{"formula": "Li3PTe4", "sg": "I-42m", "xc": "HISS", "calculated bandgap energy [eV]": 2.0}
{"formula": "Sc2GaN3", "sg": "I4/mmm", "case": "-1% biaxial strain in the (001) plane", "xc": "HSE06", "calculated bandgap energy [eV]": 1.5}
{"formula": "cubic RbKNaP", "sg": "F-43m, #216", "xc": "HSE06", "calculated bandgap energy [eV]": 1.5}
{"formula": "HgF2", "sg": "Pnma", "xc": "DD-RSH-CAM", "calculated bandgap energy [eV]": 5.1}
{"formula": "elpasolite Cs2LiLaCl6", "sg": "Fm-3m, #225", "xc": "evGW@r2SCAN", "calculated bandgap energy [eV]": 8.6}
{"formula": "C40 WSi2", "xc": "LDA (VWN)", "calculated bandgap energy [eV]": 0.0, "observed": "WSi2 (hexagonal, P6222): band gap 0.4 eV (film, from temperature dependence of resistivity, resistivity versus temperature)"}
{"formula": "rhombohedral Hg5S3Te2", "sg": "R3m, #160", "xc": "r2SCAN+D3(BJ)-ATM", "calculated bandgap energy [eV]": 0.0}
{"formula": "orthorhombic CdBe2S2Se", "sg": "Imm2, #44", "xc": "PBEsol", "calculated bandgap energy [eV]": 1.6}
{"formula": "cubic NbPtTl", "sg": "F-43m, #216", "xc": "GW (G0W0 from r2SCAN)", "calculated bandgap energy [eV]": 1.2}
{"formula": "orthorhombic NbVO5", "sg": "Ama2, #40", "xc": "HSE03", "calculated bandgap energy [eV]": 3.3}
{"formula": "AlB2-type HfB2", "sg": "P6/mmm", "case": "+2.25% biaxial strain in the (10-10) plane, other dimensions held", "xc": "OFR2", "calculated bandgap energy [eV]": 0.0, "observed": "unstrained HfB2 (P6/mmm): band gap 0 eV (a metal, no gap)"}
{"formula": "tetragonal Ca3LaFe4C4", "sg": "I4mm, #107", "case": "-1% equibiaxial strain in (100)", "xc": "HISS", "calculated bandgap energy [eV]": 0.0}
{"formula": "tetragonal Y2TiRh3", "sg": "P4/mmm, #123", "case": "same cell size and shape as Sc2TiRh3", "xc": "HISS", "calculated bandgap energy [eV]": 0.0}
{"formula": "hexagonal BiSeBr", "sg": "P63mc, #186", "case": "+1.5% equibiaxial strain in (0001)", "xc": "RS-DDH+SOC", "calculated bandgap energy [eV]": 1.2, "observed": "unstrained BiSeBr (Pnma): optical gap 1.54 eV (light polarised E perpendicular to c)"}
{"formula": "rhombohedral Sr2PtAl", "sg": "R3m, #160", "case": "uniaxial strain ∥ [11-20]: +2%, transverse dimensions constant", "xc": "r2SCAN", "calculated bandgap energy [eV]": 0.0}
{"formula": "tetragonal LaAuAl3", "sg": "I4mm, #107", "xc": "BLYP", "calculated bandgap energy [eV]": 0.0, "observed": "band gap 0 eV (a metal, no gap)"}
{"formula": "trigonal InGa3P3Sb", "sg": "P3m1, #156", "xc": "r2SCAN+rVV10+SOC", "calculated bandgap energy [eV]": 0.0}
{"formula": "monoclinic Mo3Pt", "sg": "P2/m, #10", "xc": "HSE12s", "calculated bandgap energy [eV]": 0.0, "observed": "Mo3Pt (phase not stated): band gap 0 eV (a metal, no gap)"}
{"formula": "trigonal Pb5SnSe6", "sg": "P-3m1, #164", "xc": "HSE06", "calculated bandgap energy [eV]": 0.6}
{"formula": "cubic Zn2Al", "sg": "Fm-3m, #225", "xc": "PBEsol", "calculated bandgap energy [eV]": 0.0}
{"formula": "hexagonal CaAu2Al", "sg": "P63/mmc, #194", "xc": "HISS+SOC", "calculated bandgap energy [eV]": 0.0}
{"formula": "rhombohedral CsPS2", "sg": "R-3m, #166", "xc": "HSE06", "calculated bandgap energy [eV]": 1.1}
{"formula": "GdMoN3", "sg": "Cmcm", "xc": "M06-SX", "calculated bandgap energy [eV]": 1.9}
{"formula": "α-Zn2V2O7", "case": "[010], [100] shear strain component = +0.75%", "xc": "HSE06", "calculated bandgap energy [eV]": 4.0}